Task: estimate the DFT-r2SCAN result for monoclinic NiPtAu2Ag4 (space group Pc) (superlattice, 2/2 stacking).
Answer: cell volume per atom 16.2 Å³ per atom

Q: What does MACE-MPA-0 (machine-learned potential) give for tetragonal CaMgLa2Ga8 (space group P-4m2) (superlattice, 2/2 stacking)?
A: The cell volume per atom is 21.0 Å³ per atom.

Q: What does DFT-r2SCAN give for orthorhombic In3AsSb2 (space group F222)?
A: The cell volume per atom is 26.0 Å³ per atom.

Task: estimate the DFT-PBEsol result for alpha-zirconium monosilicide.
Answer: cell volume per atom 17.3 Å³ per atom
In experiments on it, the volume is 17.41 Å³/atom (diffraction).

Q: What does DFT-PBEsol give for cubic HfPdNiZn (space group F-43m)?
A: The cell volume per atom is 14.6 Å³ per atom.

Task: estimate the DFT-HSE06 result for orthorhombic ordered Si0.5Ge0.5O2 (space group P222_1) (superlattice, 4/4 stacking).
Answer: cell volume per atom 15.9 Å³ per atom

Task: estimate the PET-OMat-S (machine-learned potential) result for cubic Pt6SnPb (space group Fm-3m) (superlattice, 1/1 stacking).
Answer: cell volume per atom 17.1 Å³ per atom

Q: What does DFT-HSE06 give for gamma-titanium monoaluminide (space group P4/mmm)?
A: The cell volume per atom is 16.0 Å³ per atom.

Task: estimate the MACE-MPA-0 (machine-learned potential) result for tetragonal Ti2CuAl2 (space group I4mm).
Answer: cell volume per atom 15.1 Å³ per atom

Task: estimate the DFT-PBEsol result for tetragonal FeNi2W (space group P4/mmm).
Answer: cell volume per atom 11.4 Å³ per atom

Q: What does DFT-PBEsol give for hexagonal LaAuO2 (space group P6_3/mmc)?
A: The cell volume per atom is 18.9 Å³ per atom.

Task: estimate the PET-MAD-S 1.6 (machine-learned potential) result for tetragonal ordered Hf0.5Zr0.5TaGe (space group I4mm).
Answer: cell volume per atom 18.4 Å³ per atom

Q: What does DFT-PBEsol give for cubic V6GaNi (space group Pm-3) (superlattice, 1/1 stacking)?
A: The cell volume per atom is 12.7 Å³ per atom.

Task: estimate the DFT-r2SCAN result for tetragonal ordered Mo0.5W0.5BO4 (space group P-4) (superlattice, 1/1 stacking).
Answer: cell volume per atom 14.6 Å³ per atom

Task: estimate the DFT-PBEsol result for tetragonal Sr3Zn (space group P4/mmm).
Answer: cell volume per atom 39.3 Å³ per atom

Task: estimate the PET-MAD-S 1.6 (machine-learned potential) result for Ba2Pt2InSnGe4 (space group P4mm) (1 + 1 superlattice).
Answer: cell volume per atom 23.5 Å³ per atom

Task: estimate the DFT-r2SCAN result for tetragonal ordered MnAl0.5In0.5 (space group P4/mmm) (remark: doubtful).
Answer: cell volume per atom 16.2 Å³ per atom

Task: estimate the DFT-PBEsol result for tetragonal Cs2Cd2SbBi (space group P4mm).
Answer: cell volume per atom 36.4 Å³ per atom

Q: What does PET-OMat-S (machine-learned potential) give for hexagonal HfZr6In (space group P-6m2)?
A: The cell volume per atom is 23.0 Å³ per atom.

Task: estimate the DFT-r2SCAN result for cubic TaCo4Cu (space group F-43m).
Answer: cell volume per atom 12.1 Å³ per atom

Q: What does DFT-HSE06 give for orthorhombic ordered Mo0.5W0.5Si0.5Ge1.5 (space group Amm2) (superlattice, 1/1 stacking)?
A: The cell volume per atom is 14.5 Å³ per atom.

Q: What does SOGGA give for ZnCrN2 (space group P63mc)?
A: The cell volume per atom is 9.0 Å³ per atom.

Q: What does DFT-PBEsol give for orthorhombic InAg3Sb (space group Pmmn)?
A: The cell volume per atom is 20.1 Å³ per atom.

Q: What does DFT-r2SCAN give for rutile (titanium(IV) oxide)?
A: The cell volume per atom is 10.5 Å³ per atom.
As measured, it has a volume of 10.38 Å³/atom (diffraction).